Measurements on Ag2O (Pn-3m) find an optical gap of 1.34 eV (roughly, from a Tauc plot that assumes an indirect gap, at an unstated temperature, by diffuse reflectance, on a powder). We ran PBEsol0 on cubic Ag2O (No. 224) and found that its calculated band gap is 1.81 eV. When rutile VO2 (P42/mnm) is calculated with RPBE, the density of states within about 0.2 eV of the Fermi level is 0.508 states/eV per atom, the spin polarisation near the Fermi level is 98.61 % and the largest spin moment on one atom is 1.060 μB. When ordered Ge1.5Si1.5N4 (No. 9) is calculated with PET-OMat-S (machine-learned potential), the formation energy is -0.63 eV/atom. As measured, Cu2O (Pn-3m) has a band gap of 2.0 eV (cuprite). When Cu2O (No. 224) is calculated with PBE+rVV10L, the calculated band gap is 0.54 eV. We ran PBE on the (10-10) ZrN surface (No. 194) (11.0 Å thick layer) (remark: doubtful: it includes the strain energy of another functional's geometry) and found that its surface energy is 1.51 J/m2. When the (100) surface of CoPd (C2/m) (17.4 Å film) is calculated with r2SCAN, the magnetic moment is 1.18 μB/atom. When a neutral Al vacancy (V(Al)) (site 3 of 7) in Al7P6As (No. 8) (supercell size: 42 atoms) is calculated with PBEsol (remark: doubtful: the moment doesn't fit the electron count, so bands are partly filled on this k-mesh), the net spin moment of the cell is 0.500 μB and the largest spin moment on one atom is 0.071 μB. When undoped SiC (phase not stated) is measured, the band gap is 2.86 eV (indirect). When a B dopant on a C site (B(C)) (site 2 of 5) in SiC (No. 156) (1/20 substitution) is calculated with PBEsol, the calculated widest gap near the Fermi level is 1.124 eV and the calculated gap between filled and empty levels is 0.000 eV. We ran r2SCAN on the (100) Si3C surface (No. 31) (8.4 Å thick layer) (remark: doubtful: it includes the strain energy of another functional's geometry) and found that its surface energy is 1.36 J/m2. When Ga substituting for Ge in W2GeSi3 (Cm) (16.7% Ga) is calculated with vdW-DF-cx, the density of states within about 0.4 eV of the Fermi level is 0.187 states/eV per atom. When neutral antisite S on the W sublattice (S(W)) in TaWS4 (No. 164) (supercell size: 36 atoms, reference: pure elements) is calculated with PBE+D3(BJ), the formation energy is 5.84 eV. When ordered In0.75Ga0.25As (No. 1) is calculated with PBEsol, the lattice constant a is 4.226 Å, the lattice constant b is 7.324 Å and the lattice constant c is 7.333 Å. When Li2TaSbO6 (No. 148) is calculated with PBE, the hole mass (harmonic mean over directions) is 2.371 m_e, the shear modulus (Hill average) is 103.4 GPa, the Young's modulus (Hill average) is 252.1 GPa, the elastic constant C11 is 273.6 GPa and the elastic constant C12 is 58.34 GPa. We ran PBE on Na2LiN3C3O3 (No. 8) and found that its volume is 13.9 Å³/atom. When a two-dimensional crystal of ordered GaSe0.625S0.375 is calculated with PBEsol (remark: doubtful: the cell and its end members may not have kept one structure), the energy of mixing from GaS and GaSe as such sheets is 3.890 meV/atom. When a two-dimensional crystal of VReSe3S is calculated with PET-OMat-S (machine-learned potential), the formation energy is -0.61 eV/atom.